1. O5TiW [Pmn21, #31]: DFT (PBEsol) density 5.644 g/cm3, mean nearest-neighbour distance 1.814 Å, unit cell dimension a 3.792 Å, lattice parameter b 3.852 Å, c 12.56 Å, mean Ti-site bond distance (CN = 5) 1.955 Å
2. BiCsH6Mg [P3m1, #156]: DFT (PBEsol) CBM effective mass 0.73 m₀
3. MoS4W [P-6m2, #187]: r2SCAN meta-GGA computed energy gap 0.92 eV [expt.: MoS4W (alloy, P63/mmc): band gap = 1.4 eV (photoluminescence at ambient conditions)]
4. In2PSb [P-4m2, #115], P-4m2-type order, 67% pairs of dissimilar atoms: LAK (remark: doubtful: it includes the strain energy of another functional's geometry) ΔE relative to the Pmm2 configuration 4.891 meV/atom
5. Cl2INa3 [P-3m1, #164]: DFT (PBE) second-order elastic constant C13 13.49 GPa, second-order elastic constant C33 33.28 GPa, second-order elastic constant C44 13.16 GPa
6. AlAsInSb [Pmm2, #25], lattice parameters set to InAlPSb values: DFT (PBE) electronic density of states near the Fermi level (within about 0.2 eV) 0.374 states/eV per atom
7. ScAlN2 [P4/mmm]: DFT (PBE) VRH shear modulus G 166.2 GPa, Young's modulus E in the Hill approximation 395.8 GPa, second-order elastic constant C11 462.1 GPa, second-order elastic constant C12 50.83 GPa, second-order elastic constant C13 130.7 GPa
8. CoNiRuSi6 [P3m1, #156], under biaxial strain of +1.5% in the (0001) plane: optB88-vdW electronic density of states near the Fermi level (within about 0.2 eV) 0.384 states/eV per atom